DFT results

* rock salt CdS: r²SCAN (remark: without LO-TO splitting) highest optical phonon frequency at Γ 139 cm-1; vs expt.: CdS (F-43m): highest zone-centre phonon = 246 cm⁻¹ (film, 4.1 nm, 100 K, in situ resonant Raman)
* MnFeS2 (manganese iron sulfide) (P-4m2, tetragonal): HSE06 (remark: doubtful: it includes the strain energy of another functional's geometry) heat of formation -0.4 eV per atom
* BaB2SnO6 (R-3, rhombohedral): HISS+SOC calculated minimum direct band gap 7.061 eV
* Lu2Mn3NiSn4 intermetallic (C222, orthorhombic): PBEsol magnetization M 0.8 μB per atom
* ScAlN2 (P4/mmm), +0.8% biaxial strain in the (001) plane: PET-MAD-S 1.6 (machine-learned potential) (remark: without LO-TO splitting) highest optical phonon frequency at Γ 654 cm-1
* W2RuNi (Pmm2), +2% uniaxial strain along [001]: PET-OMat-S (machine-learned potential) (remark: without LO-TO splitting) highest optical phonon frequency at Γ 228 cm-1
* Bi2S2Se (Immm, orthorhombic): optB88-vdW (remark: doubtful) me* 0.15 m0
* FrInO2 (I-42d): PBEsol heat of formation -1.5 eV per atom
* Cs2TaOBrF4 (I4mm, tetragonal): PBEsol volume 26 A^3/atom
* SrMg2H6 (strontium magnesium hydride) (P4/mmm, tetragonal), at 12 GPa: r²SCAN minimum optical phonon frequency ω_min at the Γ point (imaginary modes negative) -206.0 cm-1, mean clamped-ion dielectric constant 3.538, static refractive index n(0) averaged over directions 1.881, linear birefringence (e-ray index minus o-ray index) -0.106
* ZrNbAs (zirconium niobium arsenide) (I4/mmm, tetragonal), +0.8% biaxial strain in the (001) plane: PET-OMAD-S (machine-learned potential) volume 18 A^3/atom
* CdZn3S3Se (R3m, rhombohedral): r²SCAN+rVV10 heat of formation -0.9 eV per atom